Computed values

Ga4P3 (R-3m); LDA; ΔHf: -0.10 eV per atom
Ti2TaNbRu4 (P4/mmm), +1% biaxial strain in the (001) plane; PBEsol (remark: doubtful); density of states N(E) averaged over approximately EF ± 0.2 eV: 0.831 states/eV per atom
NaLiAsPN4 (I-4), ε_[001] = +0.75%, uniaxial; PBEsol; ⟨ε⊥⟩: -0.233 %
AuAg2In3 (Amm2), +1% uniaxial strain along [100]; LDA; longest Au–X distance (X = first-shell neighbor): 3.262 Å; ⟨ε⊥⟩: -0.469 %
MnFe7N2 (P4/mmm); vdW-DF-cx; density of states N(E) averaged over approximately EF ± 0.2 eV: 1.097 states/eV per atom; spin polarization near EF: -36.23 %; max. atomic spin moment ms: 3.585 μB
TiTaCo2Al8 (Imm2), (001) biaxial strain, ε = +2%; PBEsol; unit-cell parameter a: 4.131 Å; b-axis length: 6.972 Å; lattice parameter c: 12.17 Å; crystallographic density Dx: 5.330 g/cm³; mean nearest-neighbour distance: 2.610 Å; shortest Ti–neighbor distance in the first coordination shell: 2.656 Å
PbCd5S3Se3 (Cm); PBEsol; me*: 0.19 m₀
CsCl-type NiGa; LDA (remark: doubtful: it includes the strain energy of another functional's geometry); ΔHf: -0.36 eV per atom; vs measured: formation enthalpy -89.81 kJ/mol (powder, 298 K, direct synthesis calorimetry)
Rb2CaH4 (I4/mmm), -3% biaxial strain in the (110) plane; rVV10; me*: 0.75 m₀
ZrSi5C4Ge2 (Pmm2); PBEsol (remark: doubtful: it includes the strain energy of another functional's geometry); ΔHf: 0.15 eV per atom
Sc2Se2Te (I-4m2); PBEsol; ΔHf: -1.30 eV per atom
Pd3Co3Si2Ge (Pm), shear strain of +2.25% between the [001] and [010] directions; optB88-vdW; density of states N(E) averaged over approximately EF ± 0.2 eV: 0.801 states/eV per atom; spin polarization near EF: -42.13 %; max. atomic spin moment ms: 0.959 μB